Calculated properties

When the (010) surface of BaAg2SnS4 [I222] (3.6 Å film) is calculated with HSEsol, the calculated minimum direct band gap is 3.075 eV. We ran PBE0@PBE on the (110) surface of AlN [F-43m] (15.6 Å film) and found that its calculated minimum direct band gap is 4.882 eV. As measured, AlN (F-43m) has a smallest direct gap of 5.93 eV (film, spectroscopic ellipsometry). When K2TiF6 [P-3m1] is calculated with r2SCANh, the calculated minimum direct band gap is 6.595 eV. When the (110) facet of AlTaO4 [I41md] (4.6 Å film) is calculated with HSE06@PBE, the calculated minimum direct band gap is 5.672 eV. When a two-dimensional structure of LiOH [P4/nmm] (4 layers) is calculated with r2SCAN+D4, the calculated minimum direct band gap is 4.619 eV. We ran HSE06@PBE on the (11-20) facet of rhombohedral GeTe (6.3 Å film) and found that its calculated minimum direct band gap is 1.082 eV. We ran PBE on the (11-20) facet of ordered In0.5Al0.5N [P3m1] (8.3 Å film) and found that its calculated minimum direct band gap is 0.933 eV. When In0.5Al0.5N (alloy, wurtzite, P63mc) is measured, the optical gap is 2.56 eV (film, sputtered on sapphire, degenerate n-type 10^20-10^21 cm-3, Burstein-Moss shifted). When 3R-MoS2 is calculated with r2SCAN+rVV10, the calculated minimum direct band gap is 1.796 eV. When SnSi2Ge3 [I-4m2] is calculated with PBEsol (remark: doubtful: the gap is so narrow that the bands may be crossed or inverted), the calculated minimum direct band gap is 0.082 eV. We ran PBEsol on the (110) facet of ordered Ga0.5Al0.5N [P4/mmm] (8.3 Å film) and found that its calculated minimum direct band gap is 1.746 eV. When Y2ScInN4 [C2/m] is calculated with HSE03, the calculated minimum direct band gap is 2.237 eV. We ran HSE06 on ordered Sc0.5Al0.5N [R-3m] and found that its calculated minimum direct band gap is 3.927 eV. We ran PBEsol on the (100) facet of La4N3H3 [P2/m] (12.0 Å film) and found that its calculated minimum direct band gap is 1.683 eV. We ran PBE0 on the (010) facet of Zn2SiO4 [Pbam] (14.0 Å film) and found that its calculated minimum direct band gap is 4.568 eV. As measured, bulk Zn2SiO4 (willemite, R-3) has a band gap of 5.4 eV. We ran LDA on the (11-20) facet of ordered ZnS0.5Se0.5 [P3m1] (5.8 Å film) and found that its calculated minimum direct band gap is 2.764 eV. We ran PBE0@PBE on the (100) facet of PbSnSe2 [P4/nmm] (8.7 Å film) and found that its calculated minimum direct band gap is 1.965 eV.